Calculated properties

Task: estimate the DFT (PBEsol) result for the (001) surface of PdGa in P213 (12.2 Å film).
Answer: theoretical energy gap 0.00 eV

Q: What does optB86b-vdW give for Bi substituting for W in WMo3Se7Te in P3m1 (1 in 4) (remark: doubtful: it includes the strain energy of another functional's geometry)?
A: The substitution energy is 4.85 eV.

Q: What does hybrid DFT (HSE06) give for the (110) surface of MgCd2Se3 in C2/m (11.2 Å film)?
A: The E_vac − E_CBM is 3.79 eV.

Task: estimate the optB86b-vdW result for a neutral sulfur-on-selenium antisite defect (site 5 of 6) in TaSn3S2Se6 in No. 156 (36-site supercell).
Answer: electronic DOS in a window of about ±0.4 eV centered on the Fermi energy 0.224 states/eV per atom

Q: What does GAM give for an arsenic dopant on a tellurium site (site 3 of 3) in a sheet of Sb4STe5 (1 out of 10)?
A: The largest atomic spin magnetic moment is 0.148 μ_B.

Q: What does PET-OMat-S (machine-learned potential) give for Nb2Co2Cu in No. 127?
A: The elastic stiffness coefficient c44 is 85.67 GPa, the max. Γ phonon freq. (computed cell) is 303.6 cm⁻¹, the Poisson's ratio (Voigt–Reuss–Hill average) is 0.358, the polycrystalline longitudinal elastic wave velocity v_l is 5.544 km/s, the transverse wave speed c_T in a polycrystalline solid is 2.605 km/s and the θ_D from the mean sound velocity is 360.4 K.

Q: What does hybrid DFT (HSE06) give for a neutral copper vacancy (next to 3 Ag and 9 Cu) in Ag2Cu7 in No. 12 (27-site supercell)?
A: The electronic DOS in a window of about ±0.4 eV centered on the Fermi energy is 0.234 states/eV per atom.

Q: What does DFT (LDA) give for a neutral selenium-on-sulfur antisite defect (site 1 of 4) in Sn5S8Se2 in No. 164 (vs. pure elements, 45 atoms/cell) (remark: doubtful: it includes the strain energy of another functional's geometry)?
A: The defect formation energy is 0.25 eV.

Task: estimate the rigid-ion Morse (force field) result for Mg2GeO4 in No. 148.
Answer: V/N 13.6 Å³ per atom
As measured, Mg2GeO4 (Fd-3m) has a volume of 10.01 Å³/atom (diffraction).

Task: estimate the DFT (PBEsol) result for LuPdSn in P31m.
Answer: electronic DOS in a window of about ±0.4 eV centered on the Fermi energy 0.386 states/eV per atom

Q: What does PET-MAD-S 1.6 (machine-learned potential) give for V3Au2 in No. 139?
A: The lowest optical phonon frequency at Γ (imaginary shown as negative) is 81.12 cm⁻¹.

Task: estimate the SCAN+rVV10 result for Ta2Mo2S7Te in No. 156.
Answer: electronic DOS in a window of about ±0.4 eV centered on the Fermi energy 0.385 states/eV per atom

Q: What does PET-OMat-S (machine-learned potential) give for a neutral zinc vacancy (site 2 of 5) in Cd2Zn5S6Se in No. 160 (vs. pure elements, 42 atoms/cell)?
A: The defect formation energy is 3.68 eV.

Task: estimate the DFT (PBEsol) result for a lead dopant on a palladium site in L12 FePd3 in No. 221 (1 out of 24).
Answer: lattice parameter along the a axis 3.850 angstrom, mean dopant–neighbour distance over the 12 closest atoms 2.790 angstrom and relative variation of the volume per atom 1.874 %

Task: estimate the rVV10 result for an arsenic dopant on a selenium site (next to 3 Sb) in Ge2Sb4Se3Te5 in No. 8 (1 out of 9).
Answer: theoretical width of the largest electronic gap close to E_F 0.217 eV and theoretical energy of the lowest unoccupied state relative to the highest occupied state 0.000 eV

Q: What does optB88-vdW give for HfZrIrW3 in No. 160?
A: The electronic DOS in a window of about ±0.4 eV centered on the Fermi energy is 0.810 states/eV per atom.

Task: estimate the hybrid DFT (HSE06) result for a neutral Sr interstitial in SrPtCuZn in R3m (32-atom cell, from the pure elements) (remark: doubtful: it includes the strain energy of another functional's geometry).
Answer: defect formation energy 2.17 eV

Task: estimate the r2SCAN+rVV10+SOC result for a neutral yttrium vacancy in Y2AgGa9 in No. 123 (24-site supercell).
Answer: electronic DOS in a window of about ±0.4 eV centered on the Fermi energy 0.345 states/eV per atom

Task: estimate the r2SCAN+D3(BJ)-ATM result for a neutral tungsten vacancy (6-fold site) in Ta2W2S7Te in No. 1 (vs. pure elements, 24 atoms/cell) (remark: doubtful: it includes the strain energy of another functional's geometry).
Answer: defect formation energy 4.76 eV

Task: estimate the HISS result for a neutral titanium-on-tungsten antisite defect in TiTaWMo in No. 216 (32-site supercell).
Answer: electronic DOS in a window of about ±0.4 eV centered on the Fermi energy 0.961 states/eV per atom

Q: What does r2SCAN+D3(BJ) give for SrCuO4 in P-1?
A: The V/N is 12.8 Å³ per atom.

Task: estimate the BEEF-vdW result for Y2CuGa in P4/mmm.
Answer: electronic DOS in a window of about ±0.4 eV centered on the Fermi energy 0.746 states/eV per atom

Task: estimate the r2SCAN+rVV10 result for a neutral Ga-on-In antisite (site 1 of 2) in In2GaAl3Sb6 in Pm (24-atom cell, from the pure elements) (remark: doubtful: it includes the strain energy of another functional's geometry).
Answer: defect formation energy 0.07 eV

Q: What does PET-OMat-S (machine-learned potential) give for Zr3CoNi2Al3 in No. 189?
A: The G_Hill is 54.64 GPa, the Hill Young's modulus E_H is 144.0 GPa, the elastic stiffness coefficient c11 is 200.6 GPa, the elastic stiffness coefficient c12 is 78.16 GPa, the elastic stiffness coefficient c13 is 117.0 GPa and the elastic stiffness coefficient c33 is 159.6 GPa.

Q: What does DFT (r2SCAN) give for a sulfur dopant on a chlorine site (14-fold site) in YH6Cu3O6Cl3 in No. 164 (1 out of 6) (remark: not the ground state; doubtful)?
A: The lattice parameter along the a axis is 6.764 angstrom, the cell parameter along the c axis is 5.607 angstrom, the mean dopant–neighbour distance over the 14 closest atoms is 2.853 angstrom and the relative variation of the volume per atom is 0.396 %.

Q: What does DFT (r2SCAN) give for the (101) Nb5Cr4Fe surface in No. 123 (6.0 Å slab)?
A: The surface energy per unit area is 2.46 J m⁻².

Task: estimate the DFT (PBEsol) result for an aluminum dopant on a germanium site (next to 4 Cu and 4 V) in ZrVCu2Ge4 in No. 99 (1 out of 16).
Answer: substitution energy -0.04 eV

Task: estimate the DFT (PBEsol) result for Ti2TaSi5Ge in P1.
Answer: electronic DOS in a window of about ±0.4 eV centered on the Fermi energy 0.317 states/eV per atom, G_Hill 136.3 GPa, Hill Young's modulus E_H 320.4 GPa, max. Γ phonon freq. (computed cell) 394.2 cm⁻¹, mixing energy relative to Ti2TaGe6 and Ti2TaSi6 in the C222 structure 8.621 meV atom⁻¹ and Poisson's ratio (Voigt–Reuss–Hill average) 0.175

Q: What does LAK give for InGa3Sb4 in Pm-3m (remark: doubtful: it includes the strain energy of another functional's geometry)?
A: The mixing energy relative to InSb and GaSb in the Fm-3m structure is 25.52 meV atom⁻¹.

Task: estimate the hybrid DFT (HSE06) result for the (010) surface of Ba2PtAuAl4 in Amm2 (8.5 Å film).
Answer: workfunction 3.77 eV

Task: estimate the hybrid DFT (HSE06) result for a (110)-oriented film of Sc3AuAl2 (thickness ~10 Å, In replacing the outermost Al atoms).
Answer: theoretical energy gap 0.00 eV

Task: estimate the DFT (r2SCAN) result for Li2CuAs in No. 164.
Answer: lattice parameter along the a axis 4.155 angstrom and cell parameter along the c axis 7.921 angstrom